Compound  Space group  System  experiment  Functional  Theoretical band gap [eV]
F  Fmmm  under 4 GPa pressure  -  HSE06+D3  5.4
Ni2Fe2Co2Pd intermetallic  Pm  ordered Pm structure with 46% unlike-atom pairs  -  HSE06  0.0
Pd2CuSn intermetallic  P4/mmm  under 4 GPa pressure  -  optB88-vdW  0.0
AgAuZnGeTe4  I-4  -  -  r2SCAN  0.0
potassium titanium oxide (K2Ti2O5)  C2/m  -  -  B3LYP  5.2
PdNi3Au3In3 intermetallic  P3m1  -  -  HSE06  0.0
C12H8AgN5O3  C2  under 2 GPa pressure  -  HISS  3.6
tantalum tungsten nitride (Ta2WN3)  P-6  -  -  r2SCAN  0.0
Ta5Ga6 intermetallic  Cmmm  under 20 GPa pressure  -  r2SCAN  0.0
ordered Ga0.5Al0.5P0.5As0.5  P3m1  +3% (0001) biaxial strain  -  HSE06  1.5
Al4GeO4  Cmc21  -  -  r²SCAN0  4.5
RbAgC2N2  R-3m  -  -  RS-DDH  7.1
HgIn4Sb4Te  R3m  on the lattice of HgIn4As4Te  -  TASK  1.0
Zr3GeO8  I-42m  -  -  HSE06  5.8
H8TiN2F6  P-3m1  -  -  DD-r²SCANH  10.4
C5H5ClIN  P21/m  -2.25% uniaxial strain along [001], other dimensions held  -  evGW0@PBEsol  4.8
NbCu3Al intermetallic  Cmcm  uniaxial strain ε = -1.5% along [001]  -  r²SCAN+SOC  0.0
Cr3Ge  Fm-3m  -0.5% biaxial strain in the (111) plane  unstrained Cr3Ge (A15, Pm-3n): band gap 0 eV (a metal, no gap)  HSE06  0.0
TiNbW2Al12 intermetallic  Pmmm  uniaxial strain ε = +0.5% along [100]  -  HSE06  0.0
Sn3VS3Se5  P3m1  -  -  PBEsol+DMFT  0.0
ScRhIn5 intermetallic  P4/mmm  uniaxial strain ε = +1% along [100]  -  LDA  0.0
SO2Cl2  Fdd2  under 4 GPa pressure  -  ωB97X  11.1
tantalum platinum telluride (TaPtTe5)  Cmcm  +1.5% (010) biaxial strain  -  LDA  0.0
cesium rubidium manganese oxide (CsRb2MnO4)  I-42m  -  -  ωB97X  8.8
Pd6CuAuIn2 intermetallic  P-1  -  -  HSE06  0.0
Na2SrBe2F8  R-3m  -  -  HSE06  9.3
Ba2BiTaO6  Pmm2  -2% uniaxial strain along [010]  Ba2BiTaO6 (R-3): band gap 3.2 eV (film, 40 nm, optical absorption)  HSE06@PBE  3.0
scheelite LuVO4  -  uniaxial strain ε = +3% along [110]  unstrained LuVO4 (I41/amd): band gap 3.79 eV (normal-incidence reflectance maximum)  HSE06  4.0
zirconium molybdenum ruthenium silicide (Zr3MoRu2Si3)  Amm2  uniaxial strain ε = -1.5% along [001]  -  optB88-vdW  0.0
CaAuGa intermetallic  Pnma  sheared by +5.4% between the [001] and [100] axes  -  HSE06  0.0
C10H6S2  P-1  under 1.5 GPa pressure  -  GW (G0W0 from r²SCAN)  4.2
Cs2IrCl2Br4  I4/mmm  -  -  MS-PBEl  0.0